DFT results

DFT (PBE) gives Ta₂O₅ [#25] (-1% uniaxial strain along [100]) a cell volume per atom of 12.7 Å3/atom. Measurements on unstrained Ta2O5 (Pmmm) find a volume of 12.73 Å³/atom (diffraction).
DFT (PBEsol) gives ordered Zr₀.₅Ti₀.₅O₂ [#65] (+3% uniaxial strain along [001], other dimensions held) a theoretical E_g^dir of 2.098 eV. When unstrained Zr0.5Ti0.5O2 (alloy, Pbcn) is measured, the band gap is 3.65 eV (diffuse reflectance at room temperature).
rev-vdW-DF2 predicts that Li7Ge2 [Cmmm] has a D(E) averaged from about 0.4 eV below to about 0.4 eV above E_F of 0.162 states/eV per atom.
DFT (PBEsol) gives K₅AgS₃ [#189] (+3% biaxial strain in the (0001) plane) a softest optical mode frequency at q = 0 (negative if unstable) of 48.71 cm⁻¹.
DFT (PBEsol) predicts that 4H-Si [#194] has a reciprocal of the direction-averaged inverse hole effective mass of 0.285 mₑ. In the lab, Si (Fd-3m) shows a hole mass of 0.52 m_e (density-of-states, heavy and light bands, split-off band excluded).
DFT (PBEsol) gives ordered YTe₀.₅Se₀.₅ [#166] a mass density of 6.237 g/cm³, a ⟨d_NN⟩ of 2.883 Å, a unit cell dimension a of 4.145 Å, a unit-cell edge length c of 20.64 Å and an avg. NN distance at the Y site (6 neighbors) of 2.953 Å.
DFT (PBE) predicts that Hf3TiN4 [Pm-3m] (+1% uniaxial strain along [111]) has a theoretical band-gap energy of 0.00 eV.
DFT (PBEsol) gives ordered ZnS₀.₅Te₀.₅ [#115] a cell volume per atom of 23.3 Å3/atom.
DFT (PBE) gives FeGeSi [#46] (spins alternating (110) planes) (remark: doubtful) a D(E) averaged from about 0.4 eV below to about 0.4 eV above E_F of 0.803 states/eV per atom.
MACE-MPA-0 (machine-learned potential) gives NbW₃Si₈ [#12] a formation enthalpy of -0.39 eV per atom.
DFT (PBEsol) gives ordered Hf₀.₂₅Zr₀.₇₅O₂ [#21] a formation enthalpy of -3.55 eV per atom.
DFT (PBEsol) predicts that ordered NiGe₀.₂₅Si₀.₇₅ [#26] has a unit cell dimension a of 3.342 Å, a b-axis length of 11.18 Å, a unit-cell edge length c of 5.200 Å, a mass density of 6.695 g/cm³ and a ⟨d_NN⟩ of 2.281 Å.
r2SCAN meta-GGA predicts that a sheet of TiPS3 (remark: doubtful: it includes the strain energy of another functional's geometry) has a formation enthalpy of -0.83 eV per atom.
DFT (PBEsol) predicts that Cs₂SnPbCl₆ [#123] has a unit cell dimension a of 5.568 Å, a unit-cell edge length c of 11.13 Å, a mass density of 3.872 g/cm³, a ⟨d_NN⟩ of 2.996 Å, a shortest Cs–neighbor distance in the first coordination shell of 3.905 Å and a maximum first-shell Cs–neighbour separation r_max of 3.966 Å.
DFT-LDA predicts that La2AgGaSb4 [P-4m2] has a cell volume per atom of 25.6 Å3/atom.
r2SCAN+rVV10 gives tetragonal CuI (-1% uniaxial strain along [110]) an elastic strain energy of -0.046 meV atom⁻¹ and a σ (uniaxial, tension positive) of 0.056 GPa.
TPSS predicts that beta-NaS [#194] (+0.5% biaxial strain in the (0001) plane) has a theoretical E_g^dir of 1.545 eV.
PET-OMAD-S (machine-learned potential) gives TaNbC2 [P3m1] a softest optical mode frequency at q = 0 (negative if unstable) of 67.71 cm⁻¹.
PET-OMat-S (machine-learned potential) gives Fe₆PtNi [#123] (-1.5% uniaxial strain along [110]) (remark: doubtful: it relaxed to a cell whose proportions differ from the given one's by over 8%) a cell volume per atom of 12.2 Å3/atom.
r2SCAN+rVV10 predicts that ordered W₀.₂₅Mo₀.₇₅Se₂ [#25] (-0.75% biaxial strain in the (010) plane) (remark: doubtful) has a CBM effective mass of 0.89 mₑ.
PBE+D3 predicts that ordered Mg₀.₅Hg₀.₅S [#160] (-1.6% uniaxial strain along [11-20]) has a theoretical E_g^dir of 0.890 eV.
DFT (PBEsol) gives Heusler CrFe₂Al (remark: without LO-TO splitting) a top zone-centre optical mode of 394 cm⁻¹.
DFT (PBE) predicts that ZrSnS₂Se₂ [#8] (+2.4% biaxial strain in the (100) plane, other dimensions held) (remark: doubtful) has a D(E) averaged from about 0.2 eV below to about 0.2 eV above E_F of 0.163 states/eV per atom.
optB88-vdW gives MgSnO₂ [#99] a theoretical band-gap energy of 1.65 eV.
MACE-MPA-0 (machine-learned potential) gives AgSn₈Sb [#21] a formation enthalpy of 0.06 eV per atom.
SevenNet-0 (machine-learned potential) gives K₃LaBr₆ [#225] a cell volume per atom of 44.3 Å3/atom.
DFT (PBEsol) gives ordered AlSb₀.₇₅P₀.₂₅ [#215] (-1% biaxial strain in the (001) plane) an elastic strain energy of 1.571 meV atom⁻¹ and a direction-averaged in-plane stress σ_ip (positive for tension) of -0.925 GPa.
DFT-LDA gives RbAuSe [Cmcm] (+3% biaxial strain in the (001) plane) a cell volume per atom of 30.4 Å3/atom. Experiment gives unstrained RbAuSe (Cmcm) a volume of 31.76 Å³/atom (diffraction).
r2SCAN+rVV10 gives ZnGeP₂ [#122] (on the lattice of CdGeP2) a CBM effective mass of 0.08 mₑ.
DFT (PBE) gives CuPt-ordered InGaAs2 [R3m] a mass density of 5.198 g/cm³, a ⟨d_NN⟩ of 2.539 Å, a unit cell dimension a of 4.223 Å, a unit-cell edge length c of 20.75 Å and an avg. NN distance at the As site (4 neighbors) of 2.590 Å.
DFT (PBEsol) predicts that PdAu [#166] (+2.4% biaxial strain in the (10-10) plane) has a D(E) averaged from about 0.2 eV below to about 0.2 eV above E_F of 0.650 states/eV per atom, an average Fermi velocity of 5.131 10⁵ m/s, an elastic strain energy of 10.85 meV atom⁻¹ and a direction-averaged in-plane stress σ_ip (positive for tension) of 4.791 GPa.
DFT (PBE) gives Hf3TiS8 [I-42m] a formation enthalpy of -1.32 eV per atom.